rVV10 gives ErSeI in Pmmn ((001) in-plane biaxial strain of +1%, no out-of-plane cell relaxation) (remark: not the ground state) a mean distance to the nearest neighbour of 2.934 Å, a shortest distance from I to its first shell of neighbours of 3.051 Å and a longest distance from I to its first shell of neighbours of 3.051 Å.
rVV10 gives C$_{8}$H$_{18}$N$_{2}$O$_{4}$ in C2/m (under 4.5 GPa pressure) (remark: without LO-TO splitting) a highest zone-center phonon of 3100 cm-1.
DFT-r2SCAN gives ordered Zr$_{0.5}$Ti$_{0.5}$N in C2 a volume of 10.9 Å³/atom.
DFT-HSE06 gives Fr2NiF6 in Fm-3m (+1.5% biaxial strain in the (001) plane) a volume of 21.9 Å³/atom.
HSE06+D3(BJ) gives Ta$_{3}$SBr$_{7}$ in Cm ([010] axis strained uniaxially by +3%) a calculated smallest direct gap of 1.580 eV and a median energy of the optical transitions of 6.430 eV.
DFT-PBEsol gives Cu$_{4}$Co$_{3}$Fe$_{3}$ in P3m1 a formation energy of 0.09 eV/atom.
DFT-r2SCAN gives CuAu$_{3}$ in I4/mmm a volume of 16.2 Å³/atom. Experiment gives CuAu3 (Pm-3m) a volume of 15.76 Å³/atom (diffraction).
PET-OMAD-S (machine-learned potential) predicts that GaAl4BP6 in P3m1 has a volume of 18.9 Å³/atom.
PET-OMat-S (machine-learned potential) predicts that Fe$_{6}$NiCo in Cmmm has a volume of 11.4 Å³/atom.
DFT-PBEsol gives ordered Cd$_{0.5}$Hg$_{0.5}$SiP$_{2}$ in I-4 a calculated band gap of 1.26 eV.
DFT (LDA) gives Cu$_{2}$CeLaSi$_{2}$ in P-6m2 a formation energy of -0.55 eV/atom.
BEEF-vdW predicts that AlIn$_{2}$P$_{2}$As in P3m1 has a median energy of the optical transitions of 3.907 eV.
DFT-r2SCAN predicts that Zr2Ti4GeAs2 in Amm2 (+3% biaxial strain in the (001) plane, other dimensions held) has a mean distance to the nearest neighbour of 2.700 Å, a shortest distance from Ge to its first shell of neighbours of 2.558 Å and a longest distance from Ge to its first shell of neighbours of 3.056 Å.
PET-OMat-S (machine-learned potential) gives ordered ZrVSi$_{0.5}$Ge$_{0.5}$ in I4mm a bulk modulus of 148 GPa.
LAK predicts that Sn$_{2}$TeSe$_{6}$ in P-31m (remark: doubtful: it includes the strain energy of another functional's geometry) has a formation energy of -0.17 eV/atom.
DFT-PBEsol gives Zr4CN in I-4m2 a density of states within about 0.2 eV of the Fermi level of 0.566 states/eV per atom.
DFT-PBEsol predicts that AgLiF$_{2}$ in Pmma has a formation energy of -1.73 eV/atom.
DFT-r2SCAN gives ordered Sn$_{0.5}$Ge$_{0.5}$ in Amm2 ([100] axis strained uniaxially by -1.5%) a volume of 23.1 Å³/atom.
DFT-r2SCAN predicts that Bi$_{2}$Sc$_{6}$SbTe$_{3}$ in C2/m (-1.5% isotropic strain within the (001) plane) has a longest distance from Bi to its first shell of neighbours of 2.950 Å and a strain normal to the (001) plane of 1.486 %.
DFT-HSE06 predicts that Hg3Be2Se4Te in Imm2 has a volume of 24.7 Å³/atom.
DFT-PBEsol gives PtRu$_{7}$ in Fmm2 ([010] axis strained uniaxially by +1%) a density of states within about 0.2 eV of the Fermi level of 0.869 states/eV per atom, an energy relative to the unstrained cell of 2.520 meV/atom and a uniaxial stress, positive in tension of 5.933 GPa.
BEEF-vdW gives Fe4Pt3Pd2 in C2/m (remark: doubtful: it includes the strain energy of another functional's geometry) a formation energy of -0.12 eV/atom.
DFT-PBEsol gives PtCo$_{2}$FeN in P4/mmm (-2% isotropic strain within the (001) plane) a spin polarisation near the Fermi level of -51.05 %, a largest spin moment on one atom of 2.609 μB, an orbital moment of the most magnetic element of 0.039 μB, an energy relative to the unstrained cell of 15.01 meV/atom and a mean in-plane stress, positive in tension of -11.64 GPa.
DFT-PBEsol predicts that ordered Sr$_{2}$CaSn$_{0.5}$Ge$_{0.5}$Se$_{4}$ in C2/m (shear strain of +2.4% between the [001] and [010] directions) (remark: doubtful) has a hole mass (harmonic mean over directions) of 0.757 m_e.